CuIn31Sn16Se16 (P2) | r2SCAN+rVV10 | atomic volume 32.0 Å^3/atom
InPt$_{12}$Mn$_3$ (Im-3m) | r²SCAN | rigidity modulus 79 GPa | modulus of elasticity in tension 211 GPa
Ni$_3$Cu$_2$Li$_5$O$_{10}$ (P-1) | r²SCAN | atomic volume 8.4 Å^3/atom
Ta$_3$P (P4$_2$/n) | r²SCAN | rigidity modulus 97 GPa | modulus of elasticity in tension 254 GPa
Au$_4$Pd$_2$Ca (112) surface (I4/mmm) | the study of adsorption in HSE06+D4 (starting from r2SCAN's structures) | ΔE$_{ads}$ of O (HSE06-D4) 1.53 eV
InSc$_{23}$Ba$_{24}$O$_{60}$ (Pm) | r²SCAN | mass per unit volume 5.30 g/cm^3 | energy relative to the most stable decomposition products 18 meV/atom | energy of cohesion 6.29 eV per atom
Al$_3$Si (110) surface (Pm-3m) | r²SCAN | surface formation energy 0.77 J m⁻²
Eu2AuPb (P4/mmm) | r²SCAN | total magnetic moment per atom 0.00 μ_B/atom
NbAgCs$_2$S$_4$ (Fddd) | r2SCAN+rVV10 | calculated bandgap energy 2.50 eV
GdMn2Ge2 (I4/mmm), (103)-oriented surface | r²SCAN (remark: on (103), N next to Mn, H to Ge and Mn) | activation barrier E$_a$ for NH$_3$(ads) dissociation calculated with the r2SCAN functional 1.57 eV | dissociative adsorption barrier of gas-phase NH$_3$ (r2SCAN) 0.55 eV | r2SCAN TS energy for NH$_3$ dissociation relative to the gas-phase molecule and clean surface 0.553 eV
Y$_2$B$_3$C$_2$ (Cmmm) | LDA | calculated bandgap energy 0.00 eV
lead(II) arsenate (Pb$_3$(AsO$_4$)$_2$) (P2$_1$/c) | r²SCAN | atomic volume 15.4 Å^3/atom [measured: volume 15.04 Å³/atom (diffraction)]